Calculated properties

formula & space group & functional & remark & calculated electronic band gap [eV] & measured \\
\hline
Rb3K4AgBr8 & C2/m & hybrid DFT (HSE06) & - & 4.22 & - \\
NiAu$_{2}$ & I4/mmm, no. 139 & hybrid DFT (HSE06) & - & 0.00 & - \\
HfZr$_{2}$Pt$_{9}$ & P4/mmm, no. 123 & DFT (r2SCAN) & - & 0.00 & - \\
platinum dioxide (PtO$_{2}$) & R$\bar{3}$m, no. 166 & hybrid DFT (HSE06) & - & 2.98 & PtO2 (P-3m1): band gap = 1.8 eV (nanostructure, quoted from Jin et al.) \\
FrK$_{5}$Br$_{6}$ & C2/m, no. 12 & hybrid DFT (HSE06) & - & 5.43 & - \\
K2LiTbCl6 & P21/c & hybrid DFT (HSE06) & 4f levels left out & 6.77 & - \\
C$_{12}$H$_{22}$CoO$_{6}$ & P$\bar{1}$, no. 2 & hybrid DFT (HSE06) & - & 3.75 & - \\
Sr$_{4}$N$_{2}$Se & Cmcm, no. 63 & DFT (r2SCAN) & - & 0.74 & - \\
TlCaCo$_{2}$Br$_{8}$ & P$\bar{1}$, no. 2 & hybrid DFT (HSE06) & - & 0.69 & - \\
NbCoRhGa & F$\bar{4}$3m, no. 216 & DFT (r2SCAN) & - & 0.00 & - \\
Na$_{3}$MnCr$_{3}$Se$_{8}$ & R$\bar{3}$m, no. 166 & hybrid DFT (HSE06) & - & 0.06 & - \\
C14H30N2O14 & P-1 & r2SCAN+rVV10 & - & 4.93 & - \\
Cs$_{2}$RbRh$_{3}$F$_{12}$ & R$\bar{3}$m, no. 166 & hybrid DFT (HSE06) & - & 3.24 & - \\
MoRh5 & P-62m & DFT (r2SCAN) & - & 0.00 & - \\
AsP$_{2}$O$_{7}$ & P1, no. 1 & hybrid DFT (HSE06) & - & 4.20 & - \\
LaBiSnO$_{6}$ & P$\bar{3}$1c, no. 163 & hybrid DFT (HSE06) & - & 3.62 & - \\
Cs$_{2}$Rb$_{2}$CdSb$_{2}$ & R$\bar{3}$m, no. 166 & hybrid DFT (HSE06) & - & 1.27 & - \\
Rb2PbTeS & P21/m & r2SCAN+rVV10 & - & 1.41 & - \\
C18H16BrNO4 & P21 & hybrid DFT (HSE06) & - & 4.56 & - \\
Ca2Ag2Si & Immm & DFT (r2SCAN) & - & 0.00 & - \\
Na$_{2}$VAs$_{2}$ & Ibam, no. 72 & hybrid DFT (HSE06) & - & 0.97 & - \\
Sr$_{4}$Hf$_{3}$TiO$_{12}$ & P$\bar{1}$, no. 2 & hybrid DFT (HSE06) & - & 4.33 & - \\
Ba$_{2}$PmBiO$_{6}$ & C2/m, no. 12 & hybrid DFT (HSE06) & 4f levels left out & 3.56 & - \\
NaDySe2 & R-3m & r2SCAN+rVV10 & 4f levels left out & 2.17 & - \\
Ca$_{2}$Ag$_{3}$Sn$_{2}$ & C2/m, no. 12 & DFT (r2SCAN) & - & 0.00 & - \\
Ag$_{4}$Ga$_{5}$Al & P2/m, no. 10 & DFT (r2SCAN) & - & 0.00 & - \\
Sc$_{15}$Si$_{9}$C & P6$_{3}$mc, no. 186 & DFT (r2SCAN) & - & 0.00 & - \\
KPu$_{2}$S$_{3}$ & P6$_{3}$/mmc, no. 194 & hybrid DFT (HSE06) & - & 0.00 & - \\
CuAuF5 & C2/c & r2SCAN+U+rVV10 & - & 2.25 & - \\
CaIn2As & Amm2 & r2SCAN+rVV10 & - & 0.00 & - \\
VMoSe$_{2}$S$_{2}$ & P$\bar{6}$m2, no. 187 & hybrid DFT (HSE06) & - & 0.00 & - \\
Sb(HF2)F4 & C2/m & hybrid DFT (HSE06) & - & 6.79 & - \\